Benchmark for EuFe2As2 (I4/mmm)

Band gap: calculated: PW91 0.00 eV; r2SCAN meta-GGA 0.00 eV; DFT (PBEsol) 0.00 eV; HSE06 hybrid DFT 0.00 eV; DFT (PBE) 0.00 eV | expt.: 0 eV (tetragonal ThCr2Si2-type, metallic, no gap)